Computed values

With DFT (r2SCAN), we obtain for tetragonal HfTiRe [No. 107] a maximum on-site magnetic moment of 0.54 μ_B, a magnetization of 0.26 T, a magnitude of the spin polarization at the Fermi level of 39 % and an energy by which FM order is favored over the best competing order of 5 meV per magnetic atom.
Calculations on Mg2Co3Al2 [I4/mmm] with DFT (r2SCAN) yield a maximum on-site magnetic moment of 0.73 μ_B, a magnetization of 0.00 T, a magnitude of the spin polarization at the Fermi level of 0.0 % and an energy by which FM order is favored over the best competing order of -10 meV per magnetic atom.
With DFT (r2SCAN), we obtain for UOs2 [Fd-3m] a maximum on-site magnetic moment of 1.90 μ_B, a magnetization of 0.44 T, a magnitude of the spin polarization at the Fermi level of 54 % and an energy by which FM order is favored over the best competing order of 36 meV per magnetic atom.
Calculations on hexagonal Li3NiNCl [No. 187] with DFT (r2SCAN) yield a maximum on-site magnetic moment of 0.10 μ_B, a magnetization of 0.01 T, a magnitude of the spin polarization at the Fermi level of 5 % and an energy by which FM order is favored over the best competing order of 4 meV per magnetic atom.
Calculations on tetragonal GdHfH4 [No. 123] with DFT (r2SCAN) yield a maximum on-site magnetic moment of 6.89 μ_B, a magnetization of 1.36 T, a magnitude of the spin polarization at the Fermi level of 22 % and an energy by which FM order is favored over the best competing order of 8 meV per magnetic atom.
Calculations on cubic MgRh2As [No. 225] with DFT (r2SCAN) yield a maximum on-site magnetic moment of 0.48 μ_B, a magnetization of 0.20 T, a magnitude of the spin polarization at the Fermi level of 61 % and an energy by which FM order is favored over the best competing order of 29 meV per magnetic atom.
With DFT (r2SCAN), we obtain for monoclinic Nb3Co2B6 [No. 12] (remark: the magnetic order is undecided) a maximum on-site magnetic moment of 0.30 μ_B, a magnetization of 0.00 T, a magnitude of the spin polarization at the Fermi level of 0.0 % and an energy by which FM order is favored over the best competing order of -3 meV per magnetic atom.
Calculations on KZr2Te3 [P-6m2] with DFT (r2SCAN) (remark: the magnetic order is undecided) yield a maximum on-site magnetic moment of 0.13 μ_B, a magnetization of 0.04 T, a magnitude of the spin polarization at the Fermi level of 69 % and an energy by which FM order is favored over the best competing order of 2.5 meV per magnetic atom.
Calculations on hexagonal LaBeSi [No. 194] with DFT (r2SCAN) yield a maximum on-site magnetic moment of 0.16 μ_B, a magnetization of 0.11 T and a magnitude of the spin polarization at the Fermi level of 30 %.
With r2SCAN+rVV10, we obtain for Cs6AgSn8 [R-3] a maximum on-site magnetic moment of 0.06 μ_B, a magnetization of 0.02 T and a magnitude of the spin polarization at the Fermi level of 78 %.
Calculations on rutile FeF2 [No. 136] with r2SCAN+U yield a maximum on-site magnetic moment of 3.45 μ_B, a magnetization of 0.00 T and an energy by which FM order is favored over the best competing order of -19 meV per magnetic atom. As measured, it has an ordered moment of 4.05 μB (rutile, powder, for Fe, neutron diffraction). As measured, FeF2 (amorphous) has a saturation moment per atom of 1.3 μB (film, approximate; saturated at high field, below 21 K, magnetization).
With DFT (r2SCAN), we obtain for half-Heusler TiIrSn a maximum on-site magnetic moment of 0.60 μ_B, a magnetization of 0.19 T, a magnitude of the spin polarization at the Fermi level of 71 % and an energy by which FM order is favored over the best competing order of 30 meV per magnetic atom.